Calculated properties

KCu$_{4}$AsS$_{4}$ in No. 4 by revPBE+D3 -> calculated least direct gap 1.03 eV
half-Heusler TiPtSn, on the r2SCAN structure by RPA (remark: from hcp Ti and white Sn) -> formation energy -0.91 eV/atom
Sr$_{2}$CdGe$_{2}$OS$_{6}$ in No. 113 by r²SCAN -> formation energy -1.42 eV/atom
BaMnO$_{3}$ in No. 186 by PBE (remark: in its own antiferromagnetic order) -> net magnetic moment 0.00 μB/atom
HgIn2S4 in Fd-3m by HSE06 -> formation energy -0.59 eV/atom
Be3Al2Si6O18 in P6/mcc by SCAN -> isotropic shear modulus 80.2 GPa, isotropic Young's modulus 211 GPa, isotropic Poisson's ratio 0.314, elastic constant C11 314 GPa, elastic constant C12 134 GPa, elastic constant C13 127 GPa; vs measured: shear modulus 78.8 GPa (beryl, single crystal, 298 K), Poisson's ratio 0.306 (beryl, single crystal, 298 K, sample of density 2.724 g/cm3, Hill average from single-crystal elastic constants, ultrasonic pulse), C11 308.5 GPa (hexagonal, single crystal, 298 K), C12 128.9 GPa (hexagonal, single crystal, 298 K), C13 118.5 GPa (hexagonal, single crystal, 298 K)
tetragonal BiOBr by HSE06 -> highest phonon at Γ with LO-TO splitting 538 cm⁻¹
Cr2O3 in R-3c by r²SCAN+D4 (remark: with HSE06's ε∞) -> highest phonon at Γ with LO-TO splitting 755 cm⁻¹
Sr$_{2}$Co$_{2}$O$_{5}$ in No. 46 by r²SCAN+D3 -> volume 13.2 Å³/atom; vs measured: volume 13.36 Å³/atom (diffraction)
perovskite KZnF$_{3}$ by HSE06 -> bulk modulus 78 GPa; vs measured: bulk modulus 79.97 GPa (cubic perovskite, 295 K, adiabatic, from single-crystal elastic constants, ultrasonic pulse)
AgI in F-43m by r²SCAN -> static dielectric constant 6.6; vs measured: static permittivity 10 (sphalerite)
rock-salt CrN in Fm-3m by HSEsol (remark: in its own antiferromagnetic order) -> net magnetic moment 0.00 μB/atom
berthierite (FeSb$_{2}$S$_{4}$) in No. 62 by revPBE (remark: it relaxed far from the starting structure) -> formation energy -0.17 eV/atom; vs measured: formation enthalpy -256.2 kJ/mol (298.15 K, critical compilation of equilibrium and calorimetric data)
UN in No. 225 by vdW-DF2 -> volume 15.9 Å³/atom; vs measured: volume 14.56 Å³/atom (diffraction)
Pb$_{2}$O$_{3}$ in No. 14 by MS2 -> formation energy -0.96 eV/atom; vs measured: formation enthalpy -491.7 kJ/mol (298 K)
chalcopyrite ZnGeP$_{2}$, on the r2SCAN structure by r²SCAN with spin-orbit coupling -> calculated band gap 1.42 eV; vs measured: band gap 2.2 eV (chalcopyrite, 0 K, direct)